First-principles data

When In5Ga3 in Pmmm is calculated with SevenNet-l3i5 (machine-learned potential), the atomic volume is 24.5 Å3/atom.
We ran DFT-r2SCAN on orthorhombic ordered In0.75Ga0.25Te0.875S0.125 in Amm2 (at 3 gigapascals) and found that its atomic volume is 28.1 Å3/atom.
We ran DFT-PBE on monoclinic SnIn2Ag2 in Cm (biaxially strained by -1% in the (100) plane) and found that its atomic volume is 23.0 Å3/atom.
When cubic LaFeO3 in Pm-3m is calculated with PBEsol+U (remark: doubtful), the atomic volume is 11.8 Å3/atom. Experiment gives LaFeO3 (Pnma) a volume of 12.11 Å³/atom (diffraction).
We ran DFT (LDA) on Sn2TiGeS4Se4 in C2 (remark: doubtful: it relaxed to a cell whose proportions differ from the given one's by over 8%) and found that its atomic volume is 25.3 Å3/atom.
When hexagonal NaSb in P6_3/mmc (relaxed from the NiAs structure type) is calculated with PBE+D3, the atomic volume is 28.4 Å3/atom. As measured, NaSb (P21/c) has a volume of 29.80 Å³/atom (diffraction).
When tetragonal InCuPb2 in P4/mmm is calculated with DFT (LDA), the atomic volume is 23.0 Å3/atom.
When orthorhombic NbTiGe2 in Cmmm (at 5 gigapascals) is calculated with PET-OMAD-S (machine-learned potential), the atomic volume is 15.5 Å3/atom.
When trigonal AlIn2SbAs2 in P3m1 (biaxially strained by -1.6% in the (0001) plane) is calculated with PET-OMat-S+D3(BJ) (machine-learned potential), the atomic volume is 27.9 Å3/atom.
When tetragonal AlInYSb3 in I4mm is calculated with PET-OMAD-S (machine-learned potential), the atomic volume is 26.8 Å3/atom.
We ran DFT-PBEsol on tetragonal BiTh2N2 in I4/mmm (at 1 gigapascals) and found that its atomic volume is 22.3 Å3/atom. In experiments on BiTh2N2 (I4/mmm) at ambient pressure, the volume is 22.62 Å³/atom (diffraction).
When beta-potassium bismuth sulfide is calculated with PET-MAD-S 1.6+D3(BJ) (machine-learned potential), the atomic volume is 26.8 Å3/atom. When KBiS2 (R-3m) is measured, the volume is 27.18 Å³/atom (293 K, diffraction).